Computed values

GdMn4Al8 (I4/mmm) by PBE+U → maximum site-projected spin moment 6.920 Bohr magnetons
CuMoP2S6 (C2) by LDA+U → maximum site-projected spin moment 1.696 Bohr magnetons
rubidium tetrachloroferrate(III) (P4/mmm) by DFT (LDA) → maximum site-projected spin moment 3.450 Bohr magnetons
CsCl-type PdMn by RPBE → maximum site-projected spin moment 3.996 Bohr magnetons [observed: PdMn (P4/mmm): ordered moment 4.4 μB (for Mn, neutron diffraction)]
MnZnS2 (Cm), +0.5% (001) biaxial strain by RPBE → maximum site-projected spin moment 4.049 Bohr magnetons
BaMnSb2 (I4/mmm), -0.5% (001) biaxial strain by hybrid DFT (HSE06) → maximum site-projected spin moment 4.310 Bohr magnetons [observed: BaMnSb2 (I4/mmm): ordered moment 3.95 μB (for Mn, at 4 K, by neutron diffraction, on a single crystal)]
FeGa2Te4 (P-42m), external pressure of 6 GPa by r2SCAN+rVV10 → maximum site-projected spin moment 3.203 Bohr magnetons
Y4Hf3MnO14 (R-3m) by PBE+U → maximum site-projected spin moment 3.150 Bohr magnetons
austenite (iron) by revPBE (remark: not the ground state) → maximum site-projected spin moment 1.358 Bohr magnetons [observed: ordered moment 0.7 μB (γ, for Fe, neutron diffraction)]
Li2CoSe2 (P-4m2) by HSEsol (remark: not the ground state) → maximum site-projected spin moment 2.543 Bohr magnetons
Y3Mn2Bi3O14 (R-3m) by DFT (r2SCAN) → maximum site-projected spin moment 4.580 Bohr magnetons
NaCaVF6 (P-31c) by PBE+U → maximum site-projected spin moment 1.890 Bohr magnetons
Li3Eu2NbC4 (C2/c) by PBE+U → maximum site-projected spin moment 6.690 Bohr magnetons
rhombohedral CrCl3 (R-3) by DFT (LDA) → maximum site-projected spin moment 3.121 Bohr magnetons [observed: ordered moment 2.86 μB (for Cr, at 5.5 K, by neutron diffraction, on a single crystal)]
Ba2TiMnO6 (P4/mmm) by RPBE (remark: not the ground state) → maximum site-projected spin moment 2.899 Bohr magnetons
TiV3O6 (R3), +1% (0001) biaxial strain by HSEsol → maximum site-projected spin moment 1.787 Bohr magnetons